orthorhombic Ba1 Ho2 Te4 in Pnma, no. 62 by hybrid DFT (HSE06) (remark: 4f levels left out) -> calculated band-gap energy 1.35 eV
monoclinic Mg4 O5 Zn1 in C2/m, no. 12 by G0W0 from r²SCAN (with r²SCAN's spin-orbit coupling added) -> calculated minimum direct band gap (G0W0+SOC) 7.05 eV, calculated offset of the smallest direct gap above the band gap in G0W0 with SOC 0.53 eV
FeIn8Ga7Sb16 in I-42m, pH: 7 by a Pourbaix diagram (r²SCAN+rVV10, with tabulated energies of ions and oxides) -> Gibbs free energy relative to the stable Pourbaix phases at 1.23 V and pH 7 4.68 eV/atom, dissolved plus gaseous atom fraction on an O- and H-free basis (pH = 7, E = 1.23 V) 0.00 %, PBR based on oxygen-containing solid products (pH 7, 1.23 V) 1.1
Sc4Hf3O12 in P-1, Pt on Sc's site by the study of a defect (r²SCAN, against HSE06's band edges) -> formation energy of the defect with the Fermi level at mid-gap, under growth conditions that favour it 1.80 eV